crystal; space group; method; mean atomic volume [Å³ per atom]; observed
Lu2Co(SeO4)2(TeO3)2; P-1; r2SCAN+U; 14.8; -
Be15In2Ge15N32; P1; r2SCANh; 9.5; -
Mg8AlTe6Se3; P1; HSEsol; 30.1; -
Zr2Fe3Al intermetallic; R-3m; r²SCAN; 15.3; -
Mn2Ni3Ga; I4/mmm; r²SCAN; 12.2; -
zinc pyrovanadate; P21/c; r²SCAN; 11.7; Zn2V2O7 (C2/m): volume 12.71 Å³/atom (diffraction)
AgBeAlSe3 (silver beryllium aluminum selenide); P21; r2SCAN+rVV10; 21.7; -
ordered GeSe0.5S0.5; P-6; HSE; 31.9; -
Al3NbO4(PO4)2; C2221; r²SCAN; 17.1; -
CsTa9W4GaBi4; Pmma; r²SCAN; 23.5; -
TiW2B4 (titanium tungsten boride); Immm; r²SCAN; 9.5; -
filled skutterudite TbFe4P12; -; r²SCAN; 13.7; -
Mn6VSi11O30; P1; r2SCAN+U; 9.8; -
ordered Hf0.5Ti0.5NbC2; I-4m2; r²SCAN; 11.3; -
Cu3S2 (copper sulfide); R-3m; GGA-PBEsol; 18.4; -
Rb2CuTaTe2Se2; Fdd2; r2SCAN+rVV10; 33.5; -
Na3Ir4O12; P1; r²SCAN; 13.3; -
Cs12Zn5GeSe12; P1; r2SCAN+rVV10; 36.0; -
CaTa2O4; P-6m2; r²SCAN; 12.5; -
Cu5Al5GeO12; P2/m; r2SCAN+U+rVV10; 10.3; -
Li4ScHf2N5 (lithium scandium hafnium nitride); P21/c; r²SCAN; 10.1; -
Ni6Zn5As2 (nickel zinc arsenide); R-3m; r²SCAN; 12.7; -
Cu16Zn8Sn7AsPTe7Se24; Cm; HSEsol; 23.6; -
CaYO(BO3); Pnma; r²SCAN; 12.8; -